{"formula": "RbLi4F5", "sg": "Cmmm, #65", "xc": "r²SCAN0", "V/N [Å^3/atom]": 10.8}
{"formula": "Ba2AgO3Br", "sg": "Cmcm, #63", "xc": "HSE06 hybrid DFT", "theoretical band gap [eV]": 1.13}
{"formula": "orthorhombic SrNbO3", "xc": "GGA-PBE", "total magnetic moment per atom [Bohr magnetons per atom]": 0.00}
{"formula": "Ba3SrCuO5", "sg": "Cmcm, #63", "case": "compare: mixture", "xc": "RPBE", "volume V from the Hammer–Hansen–Nørskov functional (RPBE) [Å^3/atom]": 19.80, "RPBE formation energy [eV/atom]": -2.040}
{"formula": "Ag6Ge", "sg": "P63/m, #176", "xc": "r²SCAN+rVV10", "ΔE_f [eV/atom]": 0.07}
{"formula": "CsInSe2", "sg": "Immm", "xc": "r²SCANh", "V/N [Å^3/atom]": 39.3}
{"formula": "LiFe2RuO6", "sg": "R3, #146", "xc": "r²SCAN+rVV10", "total magnetic moment per atom [Bohr magnetons per atom]": 0.70}
{"formula": "KLi(NO3)2", "sg": "R-3", "xc": "r²SCAN+rVV10", "total magnetic moment per atom [Bohr magnetons per atom]": 0.00}
{"formula": "Li3OsO4", "sg": "P2/c", "xc": "HSE06 hybrid DFT", "bandgap calculated with the HSE06 hybrid functional [eV]": 2.72}
{"formula": "KCoCl4", "sg": "F222, #22", "xc": "r²SCAN+U", "ΔE_f [eV/atom]": -1.17}
{"formula": "NaTlSeS2", "sg": "Cmc21, #36", "xc": "r²SCAN+rVV10", "bulk modulus B_0 [GPa]": 29}
{"formula": "SrMg2P2", "sg": "I4/mmm, #139", "xc": "r2SCAN meta-GGA", "mass per unit volume [g/cm^3]": 2.90, "signed distance to the hull of all other phases (positive above) [meV atom⁻¹]": 143, "cohesive energy E_c [eV/atom]": 3.41}
{"formula": "antimony sulfochloride", "sg": "Pmc21, #26", "xc": "HSE06 hybrid DFT", "theoretical smallest direct band-gap energy E_g,dir [eV]": 2.30}
{"formula": "AgOsO3", "sg": "R-3c", "xc": "r2SCAN meta-GGA", "total magnetic moment per atom [Bohr magnetons per atom]": 0.00}
{"formula": "NaSi2As2", "sg": "C2/m, #12", "xc": "r2SCAN meta-GGA", "V/N [Å^3/atom]": 23.5}
{"formula": "CuCoO3", "sg": "R-3, #148", "xc": "r²SCAN+rVV10", "mass per unit volume [g/cm^3]": 6.39, "cohesive energy E_c [eV/atom]": 4.57}
{"formula": "CaMn(CO3)2", "sg": "R-3", "xc": "r²SCAN+U", "theoretical band gap [eV]": 4.46}
{"formula": "post-aragonite strontium carbonate", "xc": "HSE06 hybrid DFT", "theoretical smallest direct band-gap energy E_g,dir [eV]": 6.75, "mass per unit volume [g/cm^3]": 4.13, "signed distance to the hull of all other phases (positive above) [meV atom⁻¹]": 112, "experiment": "SrCO3 (Pnma): density 3.7 g/cm³ (288 to 298 K)"}
{"formula": "Y2ZnMn2N4", "sg": "P3m1, #156", "xc": "r²SCAN+rVV10", "V/N [Å^3/atom]": 13.2}
{"formula": "thallium difluorophosphate", "sg": "P-1, #2", "xc": "rev-vdW-DF2", "theoretical band gap [eV]": 4.22}
{"formula": "LaMgAuSb2", "sg": "P3m1, #156", "xc": "PBE0", "V/N [Å^3/atom]": 27.8}
{"formula": "rock-salt MgS", "sg": "Fm-3m", "xc": "r²SCAN+rVV10, harmonic", "min ω_opt(Γ) (r2SCAN, < 0 if imaginary) [cm⁻¹]": 244, "highest Γ-point phonon frequency without LO-TO splitting (r2SCAN) [cm⁻¹]": 244, "lowest r2SCAN phonon frequency at zone-boundary points q = G/2 (negative if imaginary) [cm⁻¹]": 136, "softest unstable phonon frequency calculated with the r2SCAN functional (negative, or 0 if there is none) [cm⁻¹]": 0, "upper limit of the r2SCAN phonon spectrum [cm⁻¹]": 411, "r2SCAN phonon frequency averaged over all modes [cm⁻¹]": 231, "experiment": "highest zone-centre phonon 240 cm⁻¹ (infrared spectroscopy)"}
{"formula": "NaMgAlI6", "sg": "P-1, #2", "xc": "r2SCAN meta-GGA", "total magnetic moment per atom [Bohr magnetons per atom]": 0.00}
{"formula": "CaAl2ThO6", "sg": "Pmn21", "xc": "HSE06 hybrid DFT", "theoretical band gap [eV]": 7.02}
{"formula": "Hf2MoHg", "sg": "Fm-3m, #225", "case": "no spin", "xc": "r2SCAN meta-GGA", "ΔE_f [eV/atom]": -0.04}
{"formula": "LiLa2FeO6", "sg": "R-3, #148", "xc": "HSE06 hybrid DFT", "theoretical smallest direct band-gap energy E_g,dir [eV]": 2.88, "mass per unit volume [g/cm^3]": 6.49, "signed distance to the hull of all other phases (positive above) [meV atom⁻¹]": 26}
{"formula": "PNH3Cl3", "sg": "Cm, #8", "xc": "r²SCAN+D4", "V/N [Å^3/atom]": 17.6}
{"formula": "NbS2Br2", "sg": "P-1, #2", "case": "gap: HSE06", "xc": "the Bethe-Salpeter equation (on r²SCAN's bands)", "S_1 exciton binding energy (BSE) [eV]": 0.670, "singlet–triplet exchange splitting of the lowest exciton [meV]": 212.5}
{"formula": "Na2(OH)2·3H2O", "sg": "Cmm2, #35", "xc": "r²SCAN+rVV10", "V/N [Å^3/atom]": 8.1}
{"formula": "rubidium hexafluorosilicate", "sg": "Fm-3m, #225", "xc": "r2SCAN meta-GGA", "ΔE_f [eV/atom]": -3.42, "experiment": "formation enthalpy -2838 kJ/mol (single crystal, 298 K)"}
{"formula": "Li2ZnSiS4", "sg": "Pc, #7", "case": "gap: HSE06, wavelength: 1030, thickness: 500", "xc": "r²SCAN+rVV10 with independent particles and HSE06's gap, at 1030 nm", "index of refraction at λ = 1030 nm (if hν is below the direct bandgap)": 2.13, "optical birefringence at λ = 1030 nm (provided ħω is below the direct bandgap)": 0.019}
{"formula": "TlUO3", "sg": "Pm-3m, #221", "xc": "HSE06 hybrid DFT", "theoretical smallest direct band-gap energy E_g,dir [eV]": 3.63, "mass per unit volume [g/cm^3]": 10.12}